Calculated properties

formula  space group  system  functional  remark  result  measured
Ni6ZnAlC2  #123  -  GGA-PBE  -  atomic volume 10.7 Å3/atom  -
Nb2CGa MAX phase  #194  -  WC  -  near-Fermi-level density of states (DOS, window half-width ≈ 0.2 eV) 0.441 states/eV per atom  -
Ge2SbGaTe5  #156  -  rev-vdW-DF2  -  a-axis length 4.195 Å; cell parameter along the c axis 16.77 Å; density 6.333 g cm⁻³; nearest-neighbor distance averaged over all atoms 2.928 Å  -
HfCrN2  #187  on the lattice of HfMoN2  r²SCAN  doubtful  near-Fermi-level density of states (DOS, window half-width ≈ 0.2 eV) 0.352 states/eV per atom; mean carrier speed at the Fermi energy 1.571 10⁵ m/s  -
ordered SrHf0.5Ti0.5O3  #87  +1.6% biaxial strain in the (110) plane  GGA-PBEsol  doubtful  elastic strain energy 7.237 meV/atom  -
FeSi-type MnSi  -  +3% biaxial strain in the (111) plane, other dimensions held  GGA-PBE  -  near-Fermi-level density of states (DOS, window half-width ≈ 0.2 eV) 0.688 states/eV per atom; spin polarization around the Fermi energy -46.03 %; largest atomic spin magnetic moment 1.069 μ_B; elastic strain energy 30.31 meV/atom; mean in-plane stress σ∥ (positive = tensile) 13.01 GPa  unstrained MnSi (cubic B20, P213): ordered moment = 0.4 μB (for Mn, 0 K)
Na2Ba2H3F3  P-4m2  at 3 GPa  GGA-PBEsol  -  a-axis length 4.116 Å; cell parameter along the c axis 8.226 Å; density 4.536 g cm⁻³; nearest-neighbor distance averaged over all atoms 2.200 Å; shortest F–neighbor distance in the first coordination shell 2.065 Å; maximum distance from F to its first-shell neighbors 2.107 Å  -
ordered Sc0.5In0.5N  #12  -0.5% biaxial strain in the (001) plane  GGA-PBEsol  doubtful  directionally averaged hole effective mass (harmonic mean) 0.551 m_0  -
La3Ti2N3O4  #119  -  LAK  doubtful: it includes the strain energy of another functional's geometry  ΔHf -2.79 eV/atom  -
GeSb2Se2Te2  I-4m2  -  r²SCAN  -  ΔHf -0.03 eV/atom  -
ordered Zr0.5Hf0.5Si  #59  on the lattice of ZrTiSi2  GGA-PBE  -  near-Fermi-level density of states (DOS, window half-width ≈ 0.2 eV) 0.406 states/eV per atom  -
CuCoAl2  #225  on the lattice of IrCoAl2  GGA-PBEsol  -  computed band-gap energy 0.00 eV  -
CdSiMoO6  P312  +3.6% uniaxial strain along [1-100]  GGA-PBEsol  -  a-axis length 5.047 Å; cell parameter along the c axis 4.748 Å; density 5.418 g cm⁻³; nearest-neighbor distance averaged over all atoms 1.861 Å; shortest Cd–neighbor distance in the first coordination shell 2.285 Å; maximum distance from Cd to its first-shell neighbors 2.378 Å  -
Lu3Pt2PdBi3  #44  -  PET-OMat-S (machine-learned potential)  -  atomic volume 24.6 Å3/atom  -
La3Ni2B2N3  #139  +2.4% biaxial strain in the (001) plane, other dimensions held  DFT-LDA  -  near-Fermi-level density of states (DOS, window half-width ≈ 0.2 eV) 0.362 states/eV per atom; elastic strain energy 17.11 meV/atom; mean in-plane stress σ∥ (positive = tensile) 7.987 GPa  -
SiC  #187  -  SCAN  doubtful: it includes the strain energy of another functional's geometry  total-energy difference E − E_Pm 440.4 meV/atom  -
ordered Hf0.5Zr0.5O2  #14  -  GGA-PBEsol  -  total-energy difference E − E_R-3m 8.24 meV/atom  -
Ni4SbB3O10  #8  -  PBE+U  -  a-axis length 7.601 Å; lattice parameter b 15.71 Å; cell parameter along the c axis 3.187 Å; β (conventional cell) 101.1 degrees  -
GaY2BN4  #6  -  DFT-LDA  -  computed band-gap energy 1.68 eV  -
ordered MoS1.5Se0.5  #11  +1.2% biaxial strain in the (001) plane  DFT-LDA  -  elastic strain energy 4.415 meV/atom; mean in-plane stress σ∥ (positive = tensile) 3.280 GPa  -
Li4PdCdAl2  R3m  -  GGA-PBE  -  atomic volume 15.6 Å3/atom  -
MnSnO4  #65  -  revPBE  -  largest atomic spin magnetic moment 2.582 μ_B  -
Ga2AsCl  #187  -  MACE-MPA-0 (machine-learned potential)  doubtful: it includes the strain energy of another functional's geometry  ΔHf -0.29 eV/atom  -
NiAg  R-3m  +1.5% uniaxial strain along [0001]  SevenNet-l3i5 (machine-learned potential)  -  atomic volume 14.8 Å3/atom  -
Hg5S4Se  Cm  -  GGA-PBEsol  -  atomic volume 26.2 Å3/atom  -
ordered Ga0.25Al0.75N  #6  -2% biaxial strain in the (010) plane  MACE-MPA-0+D3(BJ) (machine-learned potential)  -  elastic strain energy 9.064 meV/atom; mean in-plane stress σ∥ (positive = tensile) -6.749 GPa  -
ordered NaTa0.5Nb0.5O3  #148  -  MACE-MPA-0 (machine-learned potential)  without LO-TO splitting  highest optical phonon frequency at Γ 908 cm⁻¹  -
ordered NbAs0.75P0.25  #1  P1 order with 50% unlike pairs  GGA-PBEsol  -  energy difference ΔE with respect to the Cm ordered configuration 5.174 meV/atom  -
elpasolite (K2NaAlF6)  -  -  PET-OMat-S (machine-learned potential)  -  atomic volume 14.1 Å3/atom  volume = 13.36 Å³/atom (diffraction)
Ti4CN  #119  +1% uniaxial strain along [100]  GFN1-xTB (tight binding)  -  elastic strain energy 0.685 meV/atom; σ (uniaxial, tension positive) 1.682 GPa  -
BC8 Si  -  -  SCC-DFTB (tight binding)  -  modulus of rigidity (Hill average) 58.21 GPa; VRH-averaged elastic modulus E 146.4 GPa; total-energy difference E − E_Cmcm 73.59 meV/atom; ν_VRH 0.258; empirically estimated Vickers hardness 8.789 GPa; longitudinal acoustic velocity (polycrystalline average) 8.411 km s⁻¹  Si (Fd-3m): shear modulus = 65.97 GPa (298 K), microindentation hardness = 1150 kgf/mm², longitudinal speed of sound = 8600 m/s; Si (diamond cubic, Fd-3m): Poisson's ratio = 0.28 (300 K, (100) orientation); Si (phase not stated): Young's modulus = 160 GPa (membrane material)
Na4Au3  #65  -  rev-vdW-DF2  doubtful: it includes the strain energy of another functional's geometry  ΔHf -0.23 eV/atom  -